{"compound": "monoclinic LiCaGdSe3", "space_group": "No. 12", "method": "hybrid DFT (HSE06)", "computed direct gap Eg^dir [eV]": 2.22}
{"compound": "monoclinic CH6LiN5O5", "space_group": "No. 14", "method": "hybrid DFT (HSE06)", "computed direct gap Eg^dir [eV]": 4.74, "bandgap calculated with spin–orbit coupling (SOC) [eV]": 4.71}
{"compound": "orthorhombic Rb2Ag2GeSe4", "space_group": "No. 70", "method": "r2SCAN+rVV10", "computed direct gap Eg^dir [eV]": 1.64}
{"compound": "SrIn2S4", "space_group": "Cmcm", "method": "hybrid DFT (HSE06)", "computed direct gap Eg^dir [eV]": 1.86, "bandgap calculated with spin–orbit coupling (SOC) [eV]": 1.75}
{"compound": "monoclinic HgNiCl5", "space_group": "No. 15", "method": "r2SCAN+U+rVV10", "computed direct gap Eg^dir [eV]": 0.38, "bandgap calculated with spin–orbit coupling (SOC) [eV]": 0.35}
{"compound": "C9H10ClCuNO3P", "space_group": "P-1", "method": "hybrid DFT (HSE06)", "computed direct gap Eg^dir [eV]": 3.43, "bandgap calculated with spin–orbit coupling (SOC) [eV]": 3.41}
{"compound": "monoclinic Ba2Zn2P3", "space_group": "No. 12", "method": "hybrid DFT (HSE06)", "computed direct gap Eg^dir [eV]": 0.63, "bandgap calculated with spin–orbit coupling (SOC) [eV]": 0.60, "computed minimum direct band gap with spin-orbit coupling [eV]": 0.63}
{"compound": "orthorhombic LiCO2Br", "space_group": "No. 59", "method": "hybrid DFT (HSE06)", "computed direct gap Eg^dir [eV]": 5.64, "bandgap calculated with spin–orbit coupling (SOC) [eV]": 5.57}
{"compound": "spinel Y2ZnSe4", "method": "GW (G₀W₀@r2SCAN)", "computed direct gap Eg^dir [eV]": 1.60, "spectral weight of the quasiparticle peak at the VBM": 0.77, "quasi-particle pole strength at the conduction band bottom": 0.79, "bandgap calculated with spin–orbit coupling (SOC) [eV]": 1.46, "computed minimum direct band gap with spin-orbit coupling [eV]": 1.46}
{"compound": "Al2SeSCl2", "space_group": "Cm", "method": "hybrid DFT (HSE06)", "computed direct gap Eg^dir [eV]": 4.61, "bandgap calculated with spin–orbit coupling (SOC) [eV]": 4.50}
{"compound": "Suzuki-type Li6MgBr8", "space_group": "Fm-3m", "method": "hybrid DFT (HSE06)", "computed direct gap Eg^dir [eV]": 5.96, "bandgap calculated with spin–orbit coupling (SOC) [eV]": 5.77, "computed minimum direct band gap with spin-orbit coupling [eV]": 5.77}
{"compound": "monoclinic YFeF5", "space_group": "No. 15", "method": "r2SCAN+U", "computed direct gap Eg^dir [eV]": 3.64}
{"compound": "trigonal RbLiPbF6", "space_group": "No. 163", "method": "hybrid DFT (HSE06)", "computed direct gap Eg^dir [eV]": 5.71, "bandgap calculated with spin–orbit coupling (SOC) [eV]": 5.71, "computed minimum direct band gap with spin-orbit coupling [eV]": 5.72}
{"compound": "monoclinic CuZn2WO6", "space_group": "No. 14", "method": "DFT (r2SCAN)", "computed direct gap Eg^dir [eV]": 1.50, "bandgap calculated with spin–orbit coupling (SOC) [eV]": 1.42}
{"compound": "CaMnO3", "space_group": "P6322", "method": "hybrid DFT (HSE06)", "computed direct gap Eg^dir [eV]": 4.15, "observed": "CaMnO3 (Pnma): optical gap = 1.55 eV (at room temperature, from the onset of optical conductivity)"}
{"compound": "tetragonal CsK2MnBr5", "space_group": "No. 140", "method": "hybrid DFT (HSE06)", "computed direct gap Eg^dir [eV]": 4.94}
{"compound": "triclinic C13H8Cl4N2", "space_group": "No. 2", "method": "hybrid DFT (HSE06)", "computed direct gap Eg^dir [eV]": 3.89, "bandgap calculated with spin–orbit coupling (SOC) [eV]": 3.83}
{"compound": "tetragonal Hf2Ni2GaBi", "space_group": "No. 122", "method": "DFT (r2SCAN)", "computed direct gap Eg^dir [eV]": 0.47, "bandgap calculated with spin–orbit coupling (SOC) [eV]": 0.43}
{"compound": "monoclinic RbCuMoCl6", "space_group": "No. 5", "method": "hybrid DFT (HSE06)", "computed direct gap Eg^dir [eV]": 1.64}
{"compound": "trigonal CsInSnCl6", "space_group": "No. 149", "method": "hybrid DFT (HSE06)", "computed direct gap Eg^dir [eV]": 4.04, "bandgap calculated with spin–orbit coupling (SOC) [eV]": 3.78, "computed minimum direct band gap with spin-orbit coupling [eV]": 4.03}
{"compound": "trigonal PbEu2S3", "space_group": "No. 164", "method": "hybrid DFT (HSE06)", "computed direct gap Eg^dir [eV]": 1.47}
{"compound": "rhombohedral Tl3WF7", "space_group": "No. 160", "method": "hybrid DFT (HSE06)", "computed direct gap Eg^dir [eV]": 1.50}
{"compound": "tetragonal BaHg2F8", "space_group": "No. 97", "method": "hybrid DFT (HSE06)", "computed direct gap Eg^dir [eV]": 2.38, "bandgap calculated with spin–orbit coupling (SOC) [eV]": 2.27}
{"compound": "orthorhombic Nd3Ti4O12", "space_group": "No. 62", "method": "hybrid DFT (HSE06)", "remark": "4f levels left out", "computed direct gap Eg^dir [eV]": 1.47}